rhombohedral Ni2Ag3 [R-3m, #166] by DFT (PBEsol) (remark: without LO-TO splitting) => ω_max(Γ) 242 1/cm
tetragonal CaAl3Zn [I4mm, #107] by SevenNet-0 (machine-learned potential) (remark: without LO-TO splitting) => ω_max(Γ) 305 1/cm
2H-Au by EAM (force field) (remark: without LO-TO splitting) => ω_max(Γ) 128 1/cm
tetragonal RuWO5 [I4mm, #107] by PET-OMat-S (machine-learned potential) (remark: without LO-TO splitting) => ω_max(Γ) 925 1/cm
cubic VPt3 [Pm-3m, #221], +1.5% strain applied along the [001] axis by HSE06 hybrid DFT (remark: without LO-TO splitting) => ω_max(Γ) 202 1/cm
trigonal Al2TaC3 [P-3m1, #164], biaxially strained by -1% in the (10-10) plane by MACE-MPA-0 (machine-learned potential) (remark: without LO-TO splitting) => ω_max(Γ) 602 1/cm
trigonal ZrTa2Rh9 [P-3m1, #164], -1% strain applied along the [11-20] axis by r2SCAN meta-GGA (remark: without LO-TO splitting) => ω_max(Γ) 257 1/cm
Si4CGe3 [P-4m2] by GFN1-xTB (tight binding) (remark: without LO-TO splitting) => ω_max(Γ) 440 1/cm
monoclinic Ba2Sn3O8 [C2/m, #12], biaxially strained by +1.5% in the (001) plane by SevenNet-l3i5 (machine-learned potential) (remark: without LO-TO splitting) => ω_max(Γ) 580 1/cm
RaCd2Sb2 [P-3m1] by HSE06 hybrid DFT (remark: without LO-TO splitting) => ω_max(Γ) 132 1/cm
Ba2CuNiO4 [C2/m], -2% biaxial strain in the (001) plane by r2SCAN meta-GGA (remark: without LO-TO splitting) => ω_max(Γ) 585 1/cm
tetragonal Y3Rh2Ag [P4/mmm, #123], biaxially strained by -0.75% in the (001) plane by r2SCAN meta-GGA (remark: without LO-TO splitting) => ω_max(Γ) 187 1/cm
rhombohedral Fe2O3 [R-3c, #167] by DFT (PBEsol) (remark: without LO-TO splitting) => ω_max(Γ) 630 1/cm; vs experiment: highest zone-centre phonon 610 cm⁻¹ (corundum-type alpha, powder, Raman spectroscopy)
Mo2SSe2Te [P3m1], on the lattice of Sn2SSe2Te by r²SCAN+rVV10 (remark: without LO-TO splitting) => ω_max(Γ) 230 1/cm
rhombohedral ScAl2CNO [R-3m, #166] by DFT (PBEsol) (remark: without LO-TO splitting) => ω_max(Γ) 745 1/cm
Ti6C [P-31m], on the lattice of Ti6N by PET-OMAD-S (machine-learned potential) (remark: without LO-TO splitting) => ω_max(Γ) 629 1/cm